HSE06 hybrid DFT gives RbBrF4 (I4/mcm, #140) a computed band-gap energy of 5.16 eV.
HSE06 hybrid DFT gives BaGa2SiS6 (P1) a computed band-gap energy of 3.75 eV. Experiment gives BaGa2SiS6 (alloy, R3) a band gap of 3.75 eV.
r2SCAN meta-GGA gives GdPt (I4_1/amd, #141) a computed band-gap energy of 0.00 eV.
HSE06 hybrid DFT gives SrMn3O4 (I-42m, #121) a computed band-gap energy of 1.58 eV.
HSE06 hybrid DFT gives Ba2PrTaO6 (C2/m) (remark: 4f levels left out) a computed band-gap energy of 5.13 eV.
HSE06 hybrid DFT predicts that Hg2MoO5 (P-1, #2) has a computed band-gap energy of 3.02 eV.
HSE06 hybrid DFT gives Sr2PbV2O8 (R3m, #160) a computed band-gap energy of 4.76 eV.
DD-RSH-CAM with spin-orbit coupling gives Ga2SeS2 (Imm2, #44) a computed band-gap energy of 2.10 eV.
HSE06 hybrid DFT predicts that orthorhombic BiSbSe3 (Pnma, #62) has a computed band-gap energy of 1.32 eV.
HSE06 hybrid DFT gives Na3VO4·3H2O (R3, #146) a computed band-gap energy of 5.71 eV.
HSEsol gives monoclinic K2TeBr6 (P21/c) a computed band-gap energy of 2.89 eV. As measured, it has an optical gap of 2.17 eV (optical).
HSE06 hybrid DFT gives LuBiWO6 (Pc, #7) a computed band-gap energy of 3.89 eV.
r2SCAN meta-GGA predicts that MnAsTe (P2_1/c, #14) has a computed band-gap energy of 0.00 eV.
HSE06 hybrid DFT predicts that rhombohedral KAsF6 has a computed band-gap energy of 8.11 eV.
r2SCAN meta-GGA gives RuGa2 (P6_222, #180) (no spin) a computed band-gap energy of 0.00 eV. As measured, RuGa2 (Fddd) has a band gap of 0.42 eV (thermal gap).
DD-r2SCANH with spin-orbit coupling gives Tl2Hg3S4 (C2/c, #15) a computed band-gap energy of 2.44 eV. As measured, it has an optical gap of 2.05 eV (at an unstated temperature).
HSE06 hybrid DFT predicts that InAlP2 (Pna2_1, #33) has a computed band-gap energy of 2.51 eV. When Al0.5In0.5P (alloy, F-43m) is measured, the smallest direct gap is 2.61 eV (film, 6e+17 carriers per cm³, p-type cladding layer in laser structure, photoreflectance).
r2SCAN meta-GGA gives SmAu2In (Fm-3m) (remark: 4f levels left out) a computed band-gap energy of 0.00 eV.
GGA-PBE gives hexagonal antiperovskite Ba3SbN a computed band-gap energy of 0.84 eV.
HSE06 hybrid DFT gives Si2As2Te (Cc, #9) a computed band-gap energy of 1.18 eV.
HSE06 hybrid DFT gives Cs3AgTe2 (R-3c, #167) a computed band-gap energy of 2.71 eV.
HSE06 hybrid DFT predicts that Sr2NbMoO6 (P2_1/c, #14) has a computed band-gap energy of 0.00 eV.
GGA-PBE gives Y3Sc3CoPd2 (P-62m) a computed band-gap energy of 0.00 eV.
r2SCAN meta-GGA gives KHgClF2 (Pm) a computed band-gap energy of 2.73 eV.
r2SCAN+rVV10 gives CsPSO6 (P2_1, #4) a computed band-gap energy of 5.70 eV.
r2SCAN meta-GGA gives Ti4VOs2Cu (P4/mmm, #123) a computed band-gap energy of 0.00 eV.
an optimally tuned hybrid with spin-orbit coupling gives SrCdSiS4 (I-4, #82) a computed band-gap energy of 3.94 eV. Experimentally, SrCdSiS4 (orthorhombic layered, Ama2) has a band gap of 3.61 eV (powder, UV-vis-NIR diffuse reflectance).
G0W0 with spin-orbit coupling gives Ra2MgTeO6 (R-3m) a computed band-gap energy of 5.31 eV.
HSE06 hybrid DFT predicts that BaHf(BO3)2 (R-3, #148) has a computed band-gap energy of 6.61 eV.
PBE+U predicts that Cs2CrCl4 (Cmce) has a computed band-gap energy of 2.17 eV.
r2SCAN meta-GGA predicts that Cs2MnVF6 (Fm-3m, #225) has a computed band-gap energy of 2.46 eV.
HSE06 hybrid DFT gives KAg4AsO4 (F-43m, #216) a computed band-gap energy of 2.43 eV.